First-principles data

Nb₂Ti₂LaLi₃O₁₂ in No. 201 | HSE06 (remark: without LO-TO splitting) | highest-frequency Γ mode without LO–TO splitting: 865 cm^-1
Fe2Cr3O12 in Pbcn | r2SCAN+U (remark: without scattering by spins) | a-axis lattice thermal conductivity κ_lat at 300 K (r2SCAN+U, phonon BTE): 2.85 W/mK | lattice thermal conductivity along the b axis at 300 K (BTE, r2SCAN+U): 3.13 W/mK | c-axis lattice thermal conductivity at 300 K from the Boltzmann transport equation with r2SCAN+U: 3.99 W/mK | phonon thermal conductivity κph in the direction where it is highest, from the Boltzmann equation with r2SCAN+U at 300 K: 3.99 W/mK | directionally averaged isotopically pure lattice thermal conductivity κ_lat at 300 K from the Boltzmann transport equation with r²SCAN+U: 3.35 W/mK
Pd₂TeSe₂ in No. 166 | rev-vdW-DF2 | enthalpy of formation: -0.27 eV/atom
SnAuLi₂ in No. 216, (331) facet | r2SCAN | surface energy per unit area: 0.74 J/m2
GaIn₃Se₃ in No. 58 | r2SCAN | total magnetic moment per atom: 0.00 μB per atom
BiAsO₃ in No. 11 | r2SCAN+D4 | enthalpy of formation: -1.35 eV/atom
Ag4NiMnAl2O8 in P2/m | r2SCAN+U | incompressibility: 164 GPa
Ti₈Sr₇BaO₂₄ in No. 221 | r2SCANh | computed SOC-corrected band gap: 3.08 eV | crystal density: 5.28 g/cm3 | decomposition energy (negative if stable): 3 meV per atom
germanium dioxide in No. 141, temperature: 300, grain: 20 | r2SCAN | κL,c(300 K) from DFT (r2SCAN) + phonon BTE: 33.11 W/mK [experiment: GeO2 (P42/mnm): thermal conductivity = 52.9 W/(m K) (film, 1100 nm, along c, 300 K, time-domain thermoreflectance)]
tetragonal lithium metaborate, temperature: 300 | Boltzmann equation in r2SCAN | average κL (r2SCAN, 300 K): 35.7 W/mK | lattice contribution to the thermal conductivity along the least conducting axis at 300 K, calculated by solving the BTE with the r²SCAN functional: 34.66 W/mK | lattice thermal conductivity anisotropy ratio κ_max/κ_min at 300 K (BTE, r2SCAN): 1.09 | mean fractional phonon linewidth at T = 300 K from r²SCAN Boltzmann transport calculations: 0.78 % | coherence fraction κC/(κP + κC) at 300 K from r2SCAN BTE calculations: 1.34 %
MgZn7Se8 in F-43m | r2SCAN | vertical energy gap from the conduction band edge to the next band up: 1.14 eV | smallest separation ΔE_min to the next band for near-edge hole states: 0.00 eV | hole effective mass in the lightest direction: 0.71 m₀ | effective hole mass mh* along the direction of largest mass: 0.71 m₀ | depth of the highest opposite-spin valence state below the valence band maximum: 0.00 eV | energy separation to the next band at the valence band maximum: 0.00 eV
C40 vanadium disilicide in No. 181, (101̄1) facet | PBEsol | vacuum work function: 4.70 eV [experiment: VSi2 (P6222): work function = 3.2 eV (298 K)]
PtNi₃ in No. 194 | OFR2 | mean atomic volume: 11.7 Å^3/atom
WYN₃ in No. 148 | r2SCAN | computed band-gap energy: 2.29 eV
CaPbSe2 in R-3m | r2SCAN+rVV10 | enthalpy of formation: -1.48 eV/atom
IrCoSe₃ in No. 14 | HSE06 | computed band-gap energy: 0.69 eV